Simulation summary

r2SCAN+U+rVV10 predicts that Cl6 Fe1 K3 Na1 (P2$_1$/m) has a formation energy from the elements of -1.83 eV per atom.
HSEsol predicts that Bi1 F6 Li3 (P6$_3$/m) has a calculated direct gap E$_g$^dir of 6.74 eV, a calculated band gap with SOC of 5.18 eV, a mass per unit volume of 4.78 g/cm^3 and a formation energy ΔE$_{cp}$ relative to the most competing phases of 65 meV per atom.
r2SCAN gives copper(I) sulfide (Cu$_2$S) (C2/c) a mass per unit volume of 5.42 g/cm^3, a formation energy ΔE$_{cp}$ relative to the most competing phases of 62 meV per atom and an atomization energy per atom of 3.74 eV per atom. In the lab, Cu2S (chalcocite, orthorhombic) shows a density of 5.6 g/cm³. In the lab, Cu2S (phase not stated) shows a cohesive energy of 3.55 eV per atom (heats of formation).
PBE predicts that As2 Ir1 K2 (Amm2) has a net spin moment of 0.00 μB per atom.
PBE gives Sm2Rh17 (R-3m) a bulk modulus B$_0$ of 197 GPa.
r2SCAN gives Ba1 Ce1 Fe1 O6 Sr1 (I$\bar{4}$m2) a formation energy from the elements of -2.78 eV per atom.
r2SCAN+rVV10 predicts that Ca3 Cl7 Cs3 H2 (P4/mmm) has a mass per unit volume of 3.02 g/cm^3, a formation energy ΔE$_{cp}$ relative to the most competing phases of 29 meV per atom and an atomization energy per atom of 3.74 eV per atom.
r2SCAN+rVV10 gives Bi2 Mg2 Na1 Tl1 (P4mm) a volume per atom of 29.7 Å³ per atom.
r2SCAN+rVV10 predicts that ThSiAs (P4/nmm) has a formation energy from the elements of -0.81 eV per atom.
r2SCAN+rVV10 predicts that Al1 Ge1 Te1 (P$\bar{3}$m1) has a mass per unit volume of 4.48 g/cm^3, a formation energy ΔE$_{cp}$ relative to the most competing phases of -35 meV per atom and an atomization energy per atom of 3.77 eV per atom.
r2SCAN+U gives CoGa2O4 (Fd-3m) a calculated electronic band gap of 2.64 eV. When it is measured, the optical gap is 3.55 eV (spinel, single crystal, pseudo-direct, optical absorption).
PBEsol+DMFT at 600 K with U = 6.7 eV and a fixed double counting, paramagnetic predicts that Ni1 Pd3 Zn1 (I4mm) (u: 6.7, double counting: fixed, kelvin: 600) has an energy gap from paramagnetic DMFT of 0.0 eV.
r2SCAN+rVV10 predicts that Ba2BiInSe5 (Cmc21) has a reaction energy ΔE$_{rxn}$ for decomposition releasing Se(s) of 0.97 eV per Se atom and a weight loss as selenium in the first decomposition step of 11.9 %.
PBE gives Ga1 Y1 (I4$_1$/amd) a volume per atom of 24.1 Å³ per atom. Experiment gives Ga1 Y1 (Cmcm) a volume of 23.79 Å³/atom (diffraction).
HSE06 gives nickel orthoborate kotoite a maximum local magnetic moment of 1.73 Bohr magnetons, a J$_s$ of 0.00 T and a FM stabilisation energy against the most favourable competing order of -4 meV per magnetic atom.
r2SCAN predicts that Ti2Ni (I4/mmm) has a net spin moment of 0.00 μB per atom.
PBE predicts that YTa2B6 (P6/mmm) has a volume per atom of 10.0 Å³ per atom.
PBE gives magnesium pyrosulfate (MgS$_2$O$_7$) (P$\bar{1}$) a formation energy from the elements of -1.64 eV per atom.
PBE gives B1 C1 Na4 O3 (P$\bar{3}$1m) a calculated direct gap E$_g$^dir of 2.58 eV.
r2SCAN+U predicts that F8 Ti1 V1 (P4/mmm) has a net spin moment of 0.00 μB per atom.
r2SCAN+U predicts that Rb2MgMnF6 (P4/mmm) has a formation energy from the elements of -3.30 eV per atom.
r2SCAN+U gives Ra11VO13 (P4/mmm) a volume per atom of 21.5 Å³ per atom.
PBE+U gives H1 Mn1 O3 P1 (R$\bar{3}$) a formation energy from the elements of -1.97 eV per atom.
r2SCAN predicts that As1 Ca1 Li1 O4 (I$\bar{4}$) has a formation energy from the elements of -2.30 eV per atom.
PBE predicts that GdMg8 (P-3m1) has a volume per atom of 24.1 Å³ per atom.
r2SCAN+rVV10 predicts that AgPbAuO2 (C2/c) has a net spin moment of 0.00 μB per atom.
HSE06 predicts that ordered Hf$_{0.5}$Ti$_{0.5}$F$_4$ (C2/c) has a calculated electronic band gap of 6.28 eV.
optB86b-vdW gives selenium diiodide (SeI$_2$) (P4$_2$/mnm) a volume per atom of 40.5 Å³ per atom.
HSEsol gives Al2 S2 Te1 (I4$_1$md) a volume per atom of 24.8 Å³ per atom.
PBE predicts that LaAsO3 (P21/m) has a formation energy from the elements of -2.43 eV per atom.
r2SCAN+rVV10 predicts that Ca1 Cl6 Cr2 (P$\bar{1}$) has a net spin moment of 0.00 μB per atom.
PBE predicts that YZn2 (Imma) has a formation energy from the elements of -0.42 eV per atom. Experimentally, it has a formation enthalpy of -143.8 kJ/mol (powder, 298 K, zinc vapour pressure by dew point).